Computed values

| Formula | Symmetry | System | Method | Remark | Result | observed |
|---|---|---|---|---|---|---|
| trigonal WMoSe₃Te | #156 | -3.6% biaxial strain in (0001), no Poisson relaxation | PBE+D3(BJ) | - | mean electron mass 0.42 m_e | - |
| orthorhombic Pb₂TiVS₆ | #25 | (001) plane strained biaxially by +1.6% | HSE06 | - | net moment 0.1 μB/atom | - |
| monoclinic Hf₃Si₅C₄Ge₄ | #6 | - | PBEsol | - | mean distance from the Hf site to its first shell of neighbours 2.239 Å | - |
| cubic Si₃N₄ | - | - | PBEsol | - | static permittivity 12 | Si3N4 (amorphous): static permittivity 7.5 |
| monoclinic TiV₃O₈ | #8 | (001) plane strained biaxially by -3.6% | r2SCAN | - | net moment 0.2 μB/atom | - |
| hexagonal MoN | #194 | (0001) plane strained biaxially by -1% | MACE-MPA-0 (machine-learned potential) | - | volume 10 Å³/atom | unstrained MoN (P63mc): volume 10.01 Å³/atom (diffraction) |
| monoclinic Nb₂O₅ | #10 | uniaxial strain ε = -2% along [010] | GLLB-SC | - | calculated smallest direct gap 4.689 eV | unstrained Nb2O5 (orthorhombic, Pbam): band gap 3.5 eV |
| L12 TiCo₃ | - | - | r2SCAN | doubtful; without LO-TO splitting | top optical phonon 303 cm-1 | - |
| trigonal In₄Ga₄SSe₇ | #156 | (0001) plane strained biaxially by +0.75% | SevenNet-l3i5+D3(BJ) (machine-learned potential) | - | energy relative to the unstrained cell 0.833 meV/atom; mean in-plane stress, positive in tension 0.655 GPa | - |
| BaMg2Bi2 | P-3m1 | +2.4% uniaxial strain along [0001] | LDA | - | calculated smallest direct gap 0.493 eV | - |
| trigonal Sc₃C₂F | #164 | P3m1-ordered, unlike-pair fraction 17% | PBEsol | - | energy of formation -1.1 eV/atom | - |
| tetragonal TiMoRh₃Co₃ | #99 | (001) plane strained biaxially by +1.6% | PET-OMat-S (machine-learned potential) | - | volume 13 Å³/atom | - |
| tetragonal Ba₃HfTi₂O₉ | #123 | P = 15 GPa | GLLB-SC | - | calculated smallest direct gap 3.991 eV | - |
| tetragonal Ba₂AlTaO₆ | #123 | - | PBEsol | - | mean electron mass 0.42 m_e | - |
| K2Se | Fm-3m | on the lattice of K2Te | r2SCAN | - | mean electron mass 0.35 m_e | - |
| Cs2SiSe3 | C2/m | +5.4% shear strain between [001] and [010] | PBEsol | - | mean electron mass 1.22 m_e | - |
| rhombohedral InAlO₃ | #167 | - | PBE | - | volume 10 Å³/atom | - |
| LiAgF2 | P4/mmm | - | SevenNet-0 (machine-learned potential) | without LO-TO splitting | top optical phonon 352 cm-1 | - |
| Al4PAs2Sb | P3m1 | - | PET-MAD-S 1.6 (machine-learned potential) | - | energy of formation -0.5 eV/atom | - |
| tetragonal CaSc₂Sn₂ | #99 | P = 2 GPa | PET-MAD-S 1.6 (machine-learned potential) | - | volume 34 Å³/atom | - |
| rhombohedral InTe | #160 | (0001) plane strained biaxially by -1.2% | PBE+D3(BJ) | - | calculated band gap 0.4 eV | unstrained InTe (tetragonal TlSe-type, I4/mcm): band gap 0.4 eV (77 K, scanning tunnelling spectroscopy) |
| monoclinic BiSbSeTe₂ | #12 | (100) plane strained biaxially by -3% | PBE+D3 | - | energy relative to the unstrained cell 14.77 meV/atom; mean in-plane stress, positive in tension -2.501 GPa | - |
| cubic BaZrO₃ | - | at 8 GPa, starting from the P4mm structure | PBEsol | - | lattice constant a 4.129 Å; density 6.524 g/cm³; mean distance to the nearest neighbour 2.235 Å; shortest distance from Zr to another atom 2.064 Å | BaZrO3 (cubic perovskite, Pm-3m) at ambient pressure: a = 4.193 Å; BaZrO3 (cubic, Pm-3m) at ambient pressure: density 6.26 g/cm³ (theoretical (X-ray) density) |
| tetragonal CoFe | #141 | - | PBE | - | density of states within about 0.2 eV of the Fermi level 1.148 states/eV per atom; mean Fermi velocity 2.520 10⁵ m/s; spin polarisation near the Fermi level -37.49 %; largest spin moment on one atom 2.461 μB | CoFe (Pm-3m): ordered moment 2.9 μB (for Fe) |
| Ti2MnIr | P4/mmm | - | PBE | - | mean Fermi velocity 3.864 10⁵ m/s | - |
| cubic PtSi | #216 | - | PBE | - | bulk modulus 123 GPa | - |
| fluorite-type CoSi₂ | - | - | rev-vdW-DF2 | without LO-TO splitting | top optical phonon 331 cm-1 | - |
| tetragonal HfGeO₄ | #115 | - | PBE | - | energy of formation -2.3 eV/atom | - |
| monoclinic MgSbF₅ | #14 | - | LDA | - | hole mass (harmonic mean over directions) 4.042 m_e | - |
| SrAg4CdO4 | C2 | - | MACE-MPA-0 (machine-learned potential) | - | volume 19 Å³/atom | - |
| In3GaSe3S | P3m1 | - | PET-OMat-S+D3(BJ) (machine-learned potential) | - | lowest optical phonon at the zone centre (negative if imaginary) 18.08 cm⁻¹ | - |
| rhombohedral CdZn₅S₆ | #160 | +2% uniaxial deformation along [0001], cell otherwise fixed | MACE-MPA-0 (machine-learned potential) | - | energy relative to the unstrained cell 3.278 meV/atom; uniaxial stress, positive in tension 2.449 GPa | - |